HfTiSb (#139) by PET-MAD-S 1.6 (machine-learned potential) (remark: without LO-TO splitting) → maximum zone-center phonon frequency (no LO-TO splitting) 206 cm^-1
Nb3C2 (#160) by HISS → D(E) averaged from about 0.2 eV below to about 0.2 eV above EF 0.338 states/eV per atom
Si5Ge (#156) by r²SCAN → minimum optical phonon frequency ω_min at the Γ point (imaginary modes negative) 91.29 cm^-1
NiAs-type NbS, NiAs-type starting geometry by GGA-PBEsol → mean atomic volume 15.1 Å³/atom [experimental value: volume = 15.42 Å³/atom (diffraction)]
Li3NbSeTe3 (R3m) by GGA-PBEsol → mean atomic volume 25.4 Å³/atom
Bi2Ca2Ba (#164) by LDA → mean atomic volume 37.9 Å³/atom
Ge3C (#44) by r²SCAN → mean atomic volume 17.0 Å³/atom
Ga2S2Se (#109) by HISS+SOC → computed band-gap energy 3.90 eV
Li2GeI4 (C2/m) by HISS+SOC → computed smallest direct gap 2.905 eV
Mg5ZnO6 (R32), +0.5% biaxial strain in the (0001) plane by OFR2 → computed band-gap energy 2.77 eV
Al4SbAs3 (P21) by r²SCAN → mean atomic volume 22.5 Å³/atom
MgB2GeN4 (#121) by PET-OMat-S (machine-learned potential) → K0 232 GPa
NbHf3C4 (#221) by GGA-PBEsol → minimum optical phonon frequency ω_min at the Γ point (imaginary modes negative) 159.7 cm^-1, EPC constant λ 0.419, electronic mean free path at room temperature 9.108 nm
MgZnSe2 (R-3m), -2.4% biaxial strain in the (10-10) plane by SevenNet-l3i5 (machine-learned potential) → strain-induced change in total energy 3.988 meV/atom, ⟨σ∥⟩ (tension positive) -2.155 GPa
Na2KSb (#225) by GGA-PBEsol → GH 13.82 GPa, aggregate Young's modulus Y (VRH) 33.85 GPa, C11 33.10 GPa, C12 14.21 GPa, C44 17.83 GPa
SnZrHfTe6 (#156) by rVV10 → K0 29 GPa
Zn2CuNiPt2Ti2 (#115) by vdW-DF3-opt1 → mean atomic volume 13.8 Å³/atom
LaNa2O6I (#148), (11-20)-plane biaxial strain: +2%, cell clamped out of plane by r²SCAN → average nearest-neighbor distance 2.049 Å, d_min(La–first shell) 2.396 Å, longest La bond length in the first coordination shell 2.429 Å
WScMgCaO6 (#8) by r²SCAN → mean atomic volume 11.6 Å³/atom
Lu2O2Te (#164), (10-10)-plane biaxial strain: +1%, cell clamped out of plane by GGA-PBEsol (remark: without LO-TO splitting) → maximum zone-center phonon frequency (no LO-TO splitting) 457 cm^-1
PbCuSr (#109), keeping the SrCuGe lattice by r²SCAN → D(E) averaged from about 0.2 eV below to about 0.2 eV above EF 0.401 states/eV per atom
TiAl3-type Pd3In (I4/mmm), +2.25% uniaxial strain along [110] by optB88-vdW → D(E) averaged from about 0.2 eV below to about 0.2 eV above EF 0.393 states/eV per atom, mean magnitude of the group velocity on the Fermi surface 6.626 10⁵ m/s, strain-induced change in total energy 2.306 meV/atom, uniaxial stress σ (positive in tension) 1.801 GPa
KScS2 (P-3m1) by PET-OMat-S+D3(BJ) (machine-learned potential) → minimum optical phonon frequency ω_min at the Γ point (imaginary modes negative) 101.7 cm^-1, directionally averaged lattice thermal conductivity κL at room temperature 6.203 W/m·K, κL (⊥ c, 300 K) 7.428 W/m·K, lattice thermal conductivity κL along c at room temperature 3.754 W/m·K, isotropic average of the lattice thermal conductivity tensor at room temperature in the absence of isotopic disorder 6.256 W/m·K
Be3CdS3Se (#25) by r2SCAN+D3(BJ) → effective mass of electrons 0.39 m₀